First-principles data

LAK run on rutile SnO2 (P42/mnm) finished: volume per atom = 12.2 Å3/atom [measured: volume = 11.92 Å³/atom (diffraction)]
DFT-PBEsol run on FeRhNi4 (Amm2, no. 38), +1% isotropic strain within the (001) plane finished: length of lattice vector a = 4.113 Å, lattice constant b = 7.622 Å, cell parameter along the c axis = 4.321 Å, D_calc = 9.648 g/cm³, mean nearest-neighbour distance = 2.483 Å, shortest Fe nearest-neighbour distance = 2.478 Å
DFT-PBEsol run on Nd2Co2Al (Immm), at 5 GPa finished: length of lattice vector a = 4.120 Å, lattice constant b = 5.347 Å, cell parameter along the c axis = 7.736 Å, D_calc = 8.445 g/cm³, mean nearest-neighbour distance = 2.561 Å
DFT (r2SCAN) run on Cu2HgSnS2Se2 (P1, no. 1) finished: volume per atom = 23.0 Å3/atom
DFT-PBEsol run on Ni6Ga2Al (C2/m, no. 12) finished: volume per atom = 11.4 Å3/atom
SCAN+rVV10 run on Nb3Si5C8 (P3m1, no. 156) finished: density of states within about 0.4 eV of the Fermi energy = 0.323 states/eV per atom
DFT-PBEsol run on Sc4ZrTaCo6 (I4/mmm, no. 139) finished: density of states within about 0.4 eV of the Fermi energy = 0.757 states/eV per atom, spin polarization P close to the Fermi level = 8.56 %, GH = 59.39 GPa, isotropic Young's modulus in the Voigt–Reuss–Hill (VRH) scheme = 155.4 GPa, elastic tensor component C11 = 225.1 GPa, elastic tensor component C12 = 105.8 GPa
DFT-PBEsol run on Ni4CuAl3 (P4/mmm, no. 123) finished: volume per atom = 11.5 Å3/atom
DFT (r2SCAN) run on CoPd2IrGe8 (C2, no. 5) finished: theoretical electronic band gap = 0.00 eV
TM run on layered perovskite Sr2Nb2O7 (Cmc2_1, no. 36), uniaxial strain ∥ [100]: -3% finished: theoretical electronic band gap = 3.04 eV [measured: unstrained Sr2Nb2O7 (layered perovskite, Cmc21): band gap = 3.9 eV]
HISS run on Mg3HfTi2Ag6 (Cmmm), +1% uniaxial strain along [100] finished: net magnetic moment μ = 0.28 μB/atom
r2SCAN+rVV10 run on HfZr2MoTe8 (C2/m, no. 12) finished: volume per atom = 29.2 Å3/atom
r2SCAN+D4 run on ZnAl2Se4 (R-3m, no. 166), +3% isotropic strain within the (0001) plane finished: reciprocal of the direction-averaged inverse hole effective mass = 0.781 mₑ
HSE06+D3 run on AsOF (Cc, no. 9), +3% isotropic strain within the (100) plane finished: electron effective mass = 0.85 mₑ
DFT (r2SCAN) run on RhAgRu6 (P2/m) finished: lowest q = 0 optical phonon frequency ν_opt (minus sign if imaginary) = 69.35 1/cm
sX-LDA run on Sr2ZnO3 (P-3m1, no. 164) finished: volume per atom = 13.6 Å3/atom
DFT (r2SCAN) run on PdAu (R-3m), -1.5% biaxial strain in the (11-20) plane finished: length of lattice vector a = 2.837 Å, cell parameter along the c axis = 13.60 Å, D_calc = 15.68 g/cm³, mean nearest-neighbour distance = 2.788 Å, shortest Au nearest-neighbour distance = 2.788 Å, longest Au–neighbour distance in the first coordination sphere = 2.911 Å
SG4 run on PbH4O2Br2 (C2/m, no. 12) finished: electron effective mass = 0.64 mₑ
DFT (r2SCAN) run on Pb2CdSSe2 (I4mm, no. 107), +0.8% isotropic strain within the (001) plane finished: length of lattice vector a = 4.281 Å, cell parameter along the c axis = 17.64 Å, D_calc = 7.365 g/cm³, mean nearest-neighbour distance = 2.783 Å, shortest Pb nearest-neighbour distance = 2.868 Å, longest Pb–neighbour distance in the first coordination sphere = 3.260 Å
optB86b-vdW run on triclinic CaGe2O5, -2.25% isotropic strain within the (001) plane finished: theoretical direct gap Eg,dir = 3.096 eV
DFT (r2SCAN) run on InTe2 (P-3m1, no. 164) finished: density of states within about 0.2 eV of the Fermi energy = 0.568 states/eV per atom, mean carrier speed at the Fermi energy = 7.303 10⁵ m/s
PBEsol+D3 run on Al5As4Sb (I-4, no. 82), uniaxial strain ∥ [001]: +0.75% finished: theoretical electronic band gap = 1.29 eV
r2SCAN+rVV10 run on Mg2Ga2S2Se3 (P-3m1, no. 164) finished: reciprocal of the direction-averaged inverse hole effective mass = 0.561 mₑ
DFT-PBEsol run on Y3Sc3B2N8 (R3m) finished: ΔEf = -0.97 eV/atom